DFT results

PET-OMat-S (machine-learned potential) run on ordered Zr₀.₅Ti₀.₅C in P3̄m1 finished: volume = 11.6 Å³/atom
r²SCAN+D3(BJ) run on 4H-tin disulfide in P6₃mc, +1% uniaxial deformation along [112̄0] finished: volume = 23.1 Å³/atom
HSE06 hybrid DFT run on Ba3CdO4 in Cmmm finished: electron effective mass = 0.35 m_e
GGA-PBEsol run on dicobalt silicide in P6̄2m finished: magnetic moment = 0.38 μB/atom
PBEsol+DMFT run on TiMo2Si2C5 in P3m1 finished: largest lasting moment of a d shell in the paramagnet = 0.172 μB, largest instantaneous moment of a d shell = 1.743 μB, mass enhancement of the quasiparticles = 1.118
MS0 run on Nb₃CrAl₂Ge₂ in P3m1 (remark: not the ground state; doubtful) finished: formation energy = -0.10 eV/atom
HSE12s run on C₁₆H₄Cl₄N₄ in P1̄, at 1.5 GPa finished: calculated smallest direct gap = 2.279 eV
GGA-PBEsol run on MgTiRh₄Zn₂ in I4̄m2 finished: volume = 13.7 Å³/atom
r²SCAN+D3(BJ) run on HfZr₂PtSe₈ in P2/m (remark: doubtful) finished: electron effective mass = 0.54 m_e
MACE-MPA-0 (machine-learned potential) run on Ca2MgHgSb4 in I-4m2 (remark: without LO-TO splitting) finished: highest zone-center phonon = 210 cm-1
r2SCAN meta-GGA run on PbSrPBr in R3m finished: density = 5.306 g/cm³, mean distance to the nearest neighbour = 2.956 Å, lattice constant a = 4.268 Å, lattice constant c = 24.14 Å, mean distance from the Pb site to its 6 nearest neighbours = 3.356 Å
rev-vdW-DF2 run on carbon monoxide in Pnma, at 2 GPa (remark: doubtful) finished: hole mass (harmonic mean over directions) = 3.562 m_e
mBEEF run on Hf₂MoGa₂ in P4/mbm finished: density of states within about 0.2 eV of the Fermi level = 0.539 states/eV per atom
TASK run on rhombohedral LaAlO3 in R-3c, +4.5% shear strain between [0001] and [11-20] finished: onset of strong absorption (10 per μm) = 5.996 eV, reflectance at 589 nm = 10.72 %, refractive index at 589 nm = 1.974, extinction coefficient at 589 nm = 0.000, refractive index at 193 nm = 2.598, extinction coefficient at 193 nm = 0.409 [experiment: unstrained LaAlO3 (R-3c): refractive index = 2 (single crystal, at 611 nm)]
DFT-LDA run on C₆H₆N₂OSe₂ in P2₁ (remark: doubtful: it includes the strain energy of another functional's geometry) finished: formation energy = -0.04 eV/atom
GGA-PBEsol run on GaAl₄BP₆ in Cm, +2% uniaxial deformation along [010] finished: volume = 19.0 Å³/atom
LAK run on ordered SnSe₀.₅Te₀.₅, atomically thin sheet, ε_biax = -1% in plane (remark: doubtful: it relaxed to a cell whose proportions differ from the given one's by over 8%) finished: electron affinity = 3.08 eV
GGA-PBEsol run on CaRhCoP₂ in I4̄m2, under biaxial strain of -0.75% in the (100) plane finished: density of states within about 0.2 eV of the Fermi level = 0.629 states/eV per atom, spin polarisation near the Fermi level = 9.83 %, largest spin moment on one atom = 0.419 μB, energy relative to the unstrained cell = 1.496 meV/atom, mean in-plane stress, positive in tension = -2.107 GPa
HSE06 hybrid DFT run on In₆WO₁₂ in R3̄, under biaxial strain of +1.5% in the (112̄0) plane finished: volume = 12.5 Å³/atom [experiment: unstrained In6WO12 (R-3): volume = 12.19 Å³/atom (diffraction)]
r2SCAN meta-GGA run on TiAgAl₃ in P3m1, at 20 GPa finished: lattice constant a = 4.112 Å, lattice constant c = 5.283 Å, density = 5.079 g/cm³, mean distance to the nearest neighbour = 2.500 Å, shortest distance from Al to its first shell of neighbours = 2.452 Å, longest distance from Al to its first shell of neighbours = 2.953 Å
GGA-PBEsol run on Sc₃CuO in P4/mbm finished: bulk modulus = 113 GPa
r2SCAN meta-GGA run on SrTa₂As₂O₁₁ in Cm, keeping the SrTa₂V₂O₁₁ lattice (remark: doubtful) finished: hole mass (harmonic mean over directions) = 4.502 m_e
SevenNet-l3i5 (machine-learned potential) run on CoPtSi in P6₃/mmc finished: shear modulus (Hill average) = 54.19 GPa, Young's modulus (Hill average) = 152.5 GPa, elastic constant C11 = 361.3 GPa, elastic constant C12 = 272.5 GPa, elastic constant C13 = 222.3 GPa, elastic constant C33 = 323.1 GPa
mBJ run on AgAlSTe in C2, C2-type ordering finished: hole mass (harmonic mean over directions) = 0.781 m_e